DFT results

With optB88-vdW, we obtain for NiPtGe4 [P21212] a formation energy of -0.2 eV/atom.
Measurements on LaGaO3 (Pnma) find a volume of 11.78 Å³/atom (diffraction). Calculations on LaGaO3 [Imma] with HSE yield a volume of 12 Å³/atom.
Calculations on C8H4I2O2 [C2/c] with r2SCAN+D3(BJ) (remark: doubtful) yield a hole mass (harmonic mean over directions) of 4.607 m_e.
With r2SCAN+D3(BJ), we obtain for WMo3S4Te4 [P-6m2] (+2.25% shear strain between [11-20] and [1-100]) an energy relative to the unstrained cell of 1.537 meV/atom and a shear stress of 1.227 GPa.
With r²SCAN, we obtain for NbO [Pm-3m] (uniaxial [111] strain of +1.5%) a density of states within about 0.2 eV of the Fermi level of 0.339 states/eV per atom, an energy relative to the unstrained cell of 2.571 meV/atom and a uniaxial stress, positive in tension of 4.586 GPa.
With PBE0, we obtain for MgS [P6_3mc] a computed band gap of 5.3 eV.
With rVV10, we obtain for AlVCl4I2 [C2/m] (on the lattice of VCrCl4I2) a largest spin moment on one atom of 1.822 μB.
Calculations on ZrV2C2 [Immm] with GGA-PBEsol yield a volume of 12 Å³/atom.
Calculations on NpBr4 [I4_1/amd] with HSE (remark: doubtful) yield a computed band gap of 1.5 eV.
Calculations on Mn2PtPdNi2 [P4/mmm] with r²SCAN yield a density of 10.89 g/cm³, a mean distance to the nearest neighbour of 2.574 Å, a lattice constant a of 2.792 Å, a lattice constant c of 10.35 Å and a mean distance from the Mn site to its 12 nearest neighbours of 2.677 Å.
With PET-OMAD-S (machine-learned potential), we obtain for ScHf2TaC4 [P2/m] a lowest optical phonon at the zone centre (negative if imaginary) of 123.0 cm⁻¹.
With rVV10, we obtain for RePt2SSe5 [P3m1] a magnetic moment of 0.1 μB/atom.
With LDA (VWN), we obtain for Nb5Ir [Cmmm] a computed band gap of 0.0 eV.
With MACE-MPA-0 (machine-learned potential), we obtain for CoInAl4 [Pm] a bulk modulus of 61 GPa.
Calculations on Cd4S3Te [Cmmm] with GGA-PBEsol yield a shear modulus (Hill average) of 31.18 GPa, a Young's modulus (Hill average) of 82.06 GPa, a Poisson's ratio (Hill average) of 0.316, a longitudinal speed of sound in a polycrystal of 4.232 km/s, a transverse speed of sound in a polycrystal of 2.196 km/s and an elastic Debye temperature of 262.7 K.
Calculations on Au2AlInS4 [P222_1] (at the lattice parameters of Au2ScInS4) with GGA-PBEsol yield a computed band gap of 0.6 eV.
With r2SCAN+rVV10, we obtain for Nb7Ge [I4/mmm] (uniaxial [110] strain of +3%) a density of states within about 0.2 eV of the Fermi level of 1.099 states/eV per atom.
With GGA-PBEsol, we obtain for BaPt2Sb2 [I4/mmm] a formation energy of -0.7 eV/atom.
With MS-PBEl, we obtain for CsKS [Pnma] a hole mass (harmonic mean over directions) of 2.134 m_e.
Calculations on CaAg2GeS4 [I-42m] (-1.5% uniaxial strain along [001], other dimensions held) with r²SCAN yield an energy relative to the unstrained cell of 1.274 meV/atom and a uniaxial stress, positive in tension of -1.117 GPa.
Calculations on Sc2GeO4 [Fd-3m] with HSE yield a volume of 13 Å³/atom.
Calculations on Nb3Co4Ge4 [Immm] with r²SCAN yield a bulk modulus of 208 GPa.
Calculations on GaAl5P5As [P3m1] (under biaxial strain of -1.2% in the (0001) plane) with HSE yield a computed smallest direct gap of 2.882 eV, a hole mass (harmonic mean over directions) of 0.380 m_e, an energy relative to the unstrained cell of 3.901 meV/atom and a mean in-plane stress, positive in tension of -2.485 GPa.
Calculations on CdMnSSe [Pmm2] (in the ferromagnetic phase) with GGA-PBEsol yield a formation energy of -0.4 eV/atom.
With r²SCAN, we obtain for In5P2N2Sb [C2] a formation energy of -0.1 eV/atom.
Calculations on Ta3Pb [I-42m] (-4.5% (110) biaxial strain, out-of-plane dimension fixed) with HSE yield a density of states within about 0.4 eV of the Fermi level of 0.469 states/eV per atom, an energy relative to the unstrained cell of 101.6 meV/atom and a mean in-plane stress, positive in tension of -19.53 GPa.
With PET-MAD-S 1.6 (machine-learned potential), we obtain for TiRhAgSn [F-43m] a formation energy of -0.3 eV/atom.
With evGW0@PBEsol, we obtain for ZrPt2Se6 [C2/m] (+2.4% (001) biaxial strain, out-of-plane dimension fixed) a computed smallest direct gap of 1.384 eV.
With r²SCAN, we obtain for Ti3Co7 [C2/m] (at a pressure of 5 GPa) a volume of 11 Å³/atom.
With PET-OMAD-S (machine-learned potential), we obtain for FeSbTe [P2_1/c] (uniaxial [100] strain of +0.75%) a volume of 20 Å³/atom.
With LDA, we obtain for Au2Pb3 [P6_3/mmc] (under biaxial strain of +1% in the (0001) plane) a density of states within about 0.2 eV of the Fermi level of 0.509 states/eV per atom.
With MACE-MPA-0 (machine-learned potential), we obtain for Ba2LuTaO6 [P4/mmm] a lowest optical phonon at the zone centre (negative if imaginary) of -188.5 cm⁻¹.